{"compound": "Ag2BiO3 (102)", "space_group": "#34", "method": "r2SCAN+rVV10", "remark": "may be polar", "surface energy [J/m²]": 0.8}
{"compound": "As2Se3", "space_group": "#166", "method": "HSE06+D3", "volume [Å³ per atom]": 22, "lab value": "As2Se3 (P21/c): volume 25.93 Å³/atom (diffraction)"}